First-principles data

orthorhombic CsSnBr3 (Pnma) by MACE-MPA-0 (machine-learned potential) => volume 39.5 Å^3/atom
InGaO₃ (R3c), -3% isotropic strain within the (0001) plane by AM05 => energy relative to the unstrained structure 25.26 meV per atom, half-trace of the in-plane stress tensor (compression negative) -12.32 GPa
Sc₂PbSnO₆ (R-3) by MACE-MPA-0 (machine-learned potential) => volume 14.6 Å^3/atom
MgPb₃S₂Se₂ (Cm) by PET-OMAD-S (machine-learned potential) => compression modulus 52 GPa
MoSSe, sheet, ε_biax = -1.5% in plane by GFN1-xTB (tight binding) => lowest zone-centre optic mode frequency (negative when imaginary) 105.3 cm^-1
AgBiO2 (Pmc21) by GGA-PBE => unit cell dimension a 4.617 angstrom, lattice parameter b 5.976 angstrom, c lattice constant 4.882 angstrom, crystallographic density D_x 8.602 g/cc, average nearest-neighbor distance ⟨d_NN⟩ 2.274 angstrom
SnSSe, sheet, uniaxial Δa/a_0 = +2.4% at fixed transverse dimensions, with a the shortest lattice vector by r²SCAN (remark: doubtful) => EA 5.53 eV
L10 NiFe (P4/mmm), -0.8% uniaxial strain parallel to [001] by GGA-PBEsol => magnetic moment 1.58 μB/atom; vs experiment: unstrained NiFe (alloy, Fm-3m): saturation moment per atom = 1.64 μB (magnetic induction)